Calculated properties

1. MoO2 (Pbcn), (110) face, slab: large: RPBE RPBE-calculated hydrogen adsorption energy ΔE_H* -0.45 eV
2. PdGeTeO6 (P312): r2SCAN compression modulus 152 GPa
3. Ni6Ta2Mo2O17 (R32): r2SCAN+U+rVV10 density 6.20 g/cm^3, decomposition energy (negative if stable) 55 meV atom⁻¹
4. GaCl (Cmcm): HSE06 calculated electronic band gap 1.97 eV
5. CsNb6Sb6 (R-3m): r2SCAN+rVV10 atomic volume 26.4 Å³/atom
6. Ba2Sr4Hf3O10S2 (I4/mmm): r2SCAN atomic volume 17.2 Å³/atom
7. InS (C2/m): DD-r2SCANH with spin-orbit coupling calculated electronic band gap 1.80 eV [observed: InS (Pnnm): band gap 1.9 eV (single crystal, 300 K, optical measurements)]
8. SrTi2N3 (Immm), (011) face: RPBE RPBE-calculated nitrogen adsorption energy ΔE_N* 0.13 eV